{"formula": "Pb3SnTe4", "sg": "P4/mmm", "xc": "PBE", "mean electron effective mass [m_e]": 0.13}
{"formula": "CuPt-ordered GaP0.5As0.5", "case": "biaxial ε∥ = -1.5%, (11-20) plane", "xc": "PBE", "computed smallest direct gap [eV]": 0.754, "experiment": "GaP0.5As0.5 (alloy, F-43m): smallest direct gap 2.04 eV (polycrystal, 1e+17 carriers per cm³, 300 K, electroreflectance)"}
{"formula": "ordered SrHf0.5Ti0.5O3", "sg": "Amm2", "xc": "PBE", "remark": "doubtful", "mean electron effective mass [m_e]": 2.92}
{"formula": "Li3PS4", "sg": "I-42m", "case": "at 2.5 GPa", "xc": "PET-OMAD-S (machine-learned potential)", "volume [Å³/atom]": 17.9}
{"formula": "Rh", "sg": "Fm-3m", "xc": "r2SCAN", "density of states within about 0.2 eV of the Fermi level [states/eV per atom]": 1.264, "mean Fermi velocity [10⁵ m/s]": 6.304, "melting point [K]": 1934, "experiment": "melting point 2239 K (fcc)"}
{"formula": "Cd3SSe2", "sg": "R3", "case": "+3% (0001) biaxial strain, out-of-plane dimension fixed", "xc": "GLLB-SC", "hole mass (harmonic mean over directions) [m_e]": 0.303}
{"formula": "Te2Zr", "sg": "P-3m1", "case": "biaxial ε∥ = +0.75%, (0001) plane", "xc": "r2SCAN", "density of states within about 0.2 eV of the Fermi level [states/eV per atom]": 0.260, "mean Fermi velocity [10⁵ m/s]": 4.892}
{"formula": "O2Si", "sg": "P1", "xc": "LDA", "computed smallest direct gap [eV]": 5.637, "experiment": "O2Si (P42/mnm): optical gap 8.75 eV (single crystal, 290 K, optical absorption threshold)"}
{"formula": "delta-MoN", "sg": "P63mc", "case": "biaxial ε∥ = +2%, (0001) plane", "xc": "PBE", "strain normal to the (0001) plane [%]": -1.213}
{"formula": "F5MnPdRb", "sg": "Imma", "xc": "r2SCAN", "net magnetic moment [μB/atom]": 0.00}
{"formula": "Ti4H5", "sg": "P-42m", "case": "-3% biaxial strain in the (001) plane", "xc": "CHGNet 0.3.0 (machine-learned potential)", "volume [Å³/atom]": 8.9}
{"formula": "ordered NiGe0.5Si0.5", "sg": "P21", "xc": "PBEsol", "lattice constant a [Å]": 4.581, "lattice constant b [Å]": 4.519, "lattice constant c [Å]": 4.604, "density [g/cm³]": 7.601, "mean distance to the nearest neighbour [Å]": 2.359, "β of the conventional cell [°]": 91.42}
{"formula": "F4NaNiRb", "sg": "I4mm", "xc": "vdW-DF-cx", "remark": "doubtful: it includes the strain energy of another functional's geometry", "formation energy [eV/atom]": -2.39}
{"formula": "HfO9Sr3Ti2", "sg": "P-3m1", "xc": "mBJ", "hole mass (harmonic mean over directions) [m_e]": 1.374}
{"formula": "Rh2O3(II)-type In2O3", "case": "biaxial ε∥ = +1.5%, (001) plane", "xc": "r2SCAN", "lattice constant a [Å]": 8.111, "lattice constant b [Å]": 5.610, "lattice constant c [Å]": 5.548, "density [g/cm³]": 7.305, "mean distance to the nearest neighbour [Å]": 2.153, "shortest distance from In to its first shell of neighbours [Å]": 2.139, "experiment": "In2O3 (Pbcn): a = 7.929, b = 5.482, c = 5.59 Å (powder, on the paper's own axes); unstrained In2O3 (cubic, Ia-3): density 7.18 g/cm³ (298 K)"}
{"formula": "W2MoTaSe8", "sg": "P3m1", "case": "at 4 GPa", "xc": "PBE+D3(BJ)", "computed band gap [eV]": 0.00}
{"formula": "N2ScY", "sg": "C2/m", "xc": "PET-OMat-S (machine-learned potential)", "volume [Å³/atom]": 13.2}
{"formula": "AlLaO3", "sg": "P3m1", "xc": "SevenNet-l3i5 (machine-learned potential)", "volume [Å³/atom]": 13.8, "experiment": "AlLaO3 (Pm-3m): volume 11.11 Å³/atom (diffraction)"}
{"formula": "C3Si2Ta", "sg": "P3m1", "xc": "PBE", "density of states within about 0.2 eV of the Fermi level [states/eV per atom]": 0.330}
{"formula": "Ge5Si2Sn5", "sg": "Cm", "xc": "PBE+D3(BJ)", "remark": "doubtful: it includes the strain energy of another functional's geometry", "formation energy [eV/atom]": 0.09}
{"formula": "Pt3Th", "sg": "Pm-3m", "xc": "LDA", "density of states within about 0.2 eV of the Fermi level [states/eV per atom]": 0.544, "mean Fermi velocity [10⁵ m/s]": 2.018, "shear modulus (Hill average) [GPa]": 55.78, "Young's modulus (Hill average) [GPa]": 153.9, "elastic constant C11 [GPa]": 293.7, "elastic constant C12 [GPa]": 173.5}
{"formula": "AlBiO6Ti2", "sg": "P4/mmm", "case": "at 5 GPa", "xc": "BLYP", "density of states within about 0.2 eV of the Fermi level [states/eV per atom]": 0.090}
{"formula": "AgLuSe2", "sg": "P212121", "case": "ε_[100] = -1.2%, uniaxial", "xc": "r2SCAN", "volume [Å³/atom]": 23.8}
{"formula": "CuZr", "sg": "Cmcm", "xc": "r2SCAN", "density of states within about 0.2 eV of the Fermi level [states/eV per atom]": 0.893, "mean Fermi velocity [10⁵ m/s]": 2.486, "energy relative to the Cm structure [meV/atom]": 9.55}
{"formula": "In2Ga3AlN6", "sg": "Cm", "xc": "PBE", "volume [Å³/atom]": 13.0}
{"formula": "BiFeTa2O8", "sg": "Cm", "case": "+1% uniaxial strain along [010]", "xc": "PBEsol", "lattice constant a [Å]": 12.63, "lattice constant b [Å]": 3.898, "lattice constant c [Å]": 6.211, "density [g/cm³]": 8.196, "mean distance to the nearest neighbour [Å]": 1.987, "shortest distance from O to its first shell of neighbours [Å]": 1.910}
{"formula": "AlN3Sc2", "sg": "I4/mmm", "xc": "r2SCAN", "computed band gap [eV]": 0.67}
{"formula": "CdZn4S5", "sg": "R3m", "case": "+4.5% shear strain between [0001] and [1-100]", "xc": "PBEsol", "hole mass (harmonic mean over directions) [m_e]": 0.515, "energy relative to the unstrained cell [meV/atom]": 3.108, "shear stress [GPa]": 1.089}
{"formula": "ordered Ba0.5Sr0.5TiO3", "sg": "Pmm2", "case": "at 3 GPa", "xc": "PBE", "remark": "doubtful", "hole mass (harmonic mean over directions) [m_e]": 1.173}
{"formula": "Al4C2Ge", "sg": "R3m", "xc": "rev-vdW-DF2", "formation energy [eV/atom]": 0.09}
{"formula": "ordered PbHf0.5Ti0.5O3", "sg": "P4/mmm", "xc": "PBEsol", "lattice constant a [Å]": 4.040, "lattice constant c [Å]": 7.991, "density [g/cm³]": 9.378, "mean distance to the nearest neighbour [Å]": 2.136, "shortest distance from Pb to its first shell of neighbours [Å]": 2.770, "longest distance from Pb to its first shell of neighbours [Å]": 2.914}
{"formula": "V4CN3", "sg": "Pm-3m", "xc": "PBE", "formation energy [eV/atom]": -0.88}